DFT results

PBE+D3(BJ) run on monoclinic W4Se3Te5 in Pm finished: average volume per atom = 23 Å3/atom
PET-OMAD-S (machine-learned potential) run on monoclinic TaNb2N3 in C2/m, under an applied pressure of 2.5 GPa finished: average volume per atom = 10 Å3/atom
r2SCAN+rVV10 run on tetragonal Si3C in P-4m2 finished: average volume per atom = 15 Å3/atom
SevenNet-l3i5 (machine-learned potential) run on tetragonal CrFeCuIn in P4mm, under an applied pressure of 2 GPa (remark: not the ground state) finished: average volume per atom = 14 Å3/atom
PET-OMAD-S (machine-learned potential) run on cubic perovskite potassium niobate, biaxial ε_∥ = +0.75%, (001) plane finished: average volume per atom = 13 Å3/atom [measured: unstrained KNbO3 (P4mm): volume 12.98 Å³/atom (diffraction)]
PET-MAD-S 1.6 (machine-learned potential) run on rhombohedral TaWCN in R3m, under uniaxial strain of +3% in the [0001] direction finished: average volume per atom = 11 Å3/atom
r2SCAN run on tetragonal indium(I) selenide in I4/mmm (remark: doubtful: it relaxed to a cell whose proportions differ from the given one's by over 8%) finished: average volume per atom = 32 Å3/atom
PBEsol run on YInGa2Al2N6 in Cm finished: average volume per atom = 13 Å3/atom
MACE-MPA-0 (machine-learned potential) run on tetragonal Ca2CrO4 in I4/mmm, biaxial ε_∥ = +1.5%, (001) plane finished: average volume per atom = 12 Å3/atom
PBE run on rhombohedral SbAlP2 in R3m finished: average volume per atom = 27 Å3/atom
PET-OMat-S (machine-learned potential) run on monoclinic GeSi2 in Cm finished: average volume per atom = 21 Å3/atom
MACE-MPA-0 (machine-learned potential) run on rhombohedral KAsSiO in R3m (remark: doubtful: it relaxed to a cell whose proportions differ from the given one's by over 8%) finished: average volume per atom = 35 Å3/atom
rSCAN run on trigonal GaAlAsSb in P3m1, under an applied pressure of 1.5 GPa finished: average volume per atom = 25 Å3/atom
PBE+D3(BJ) run on trigonal Hf2SSe3 in P-3m1, ordered P-3m1 structure with 12% unlike-atom pairs finished: average volume per atom = 24 Å3/atom
PET-OMat-S (machine-learned potential) run on tetragonal In2AlAs3 in I-4m2, biaxial ε_∥ = -2.4%, (110) plane finished: average volume per atom = 27 Å3/atom
PBEsol run on TiNbCN in Cm finished: average volume per atom = 10 Å3/atom